First-principles data

- triclinic BiTaO4, molybdenum substituting for bismuth (site 2 of 2), sublattice concentration 1/4: GGA-PBEsol calculated widest band gap in the vicinity of the Fermi level 1.729 eV, calculated ε(lowest unoccupied) − ε(highest occupied) 0.706 eV [measured: undoped BiTaO4 (P-1): band gap 3.06 eV (powder, UV-vis diffuse reflectance)]
- Ta4WC5(110) surface (I4/mmm), 8.8 Å thick layer: GGA-PBEsol surface energy γ 1.74 J/m^2